{"compound": "rutile FeF2", "space_group": "P42/mnm", "method": "r2SCAN+rVV10", "maximum atom-resolved spin moment [μB]": 3.408, "experiment": "ordered moment 4.05 μB (for Fe, at a low temperature)"}
{"compound": "CaMnTe2", "space_group": "C2/m", "system": "-2.25% uniaxial strain along [010]", "method": "revPBE", "maximum atom-resolved spin moment [μB]": 4.166}
{"compound": "lanthanum titanium trioxide", "space_group": "P3m1", "system": "at the lattice parameters of LaScO3", "method": "HSEsol", "maximum atom-resolved spin moment [μB]": 0.685, "experiment": "unstrained LaTiO3 (Pnma): ordered moment 0.45 μB (for Ti, 10 K, G-type antiferromagnet, powder neutron diffraction)"}
{"compound": "beta-manganese(IV) oxide", "space_group": "P42/mnm", "method": "PW91", "remark": "not the ground state", "maximum atom-resolved spin moment [μB]": 2.691, "experiment": "ordered moment 2.34 μB (for Mn)"}